Nd4NiCd (F-43m): theory against experiment

Lattice constant a. Calculations give 13.94 Å with DFT (PBE). In the lab it is 13.84 Å (Guinier powder X-ray diffraction).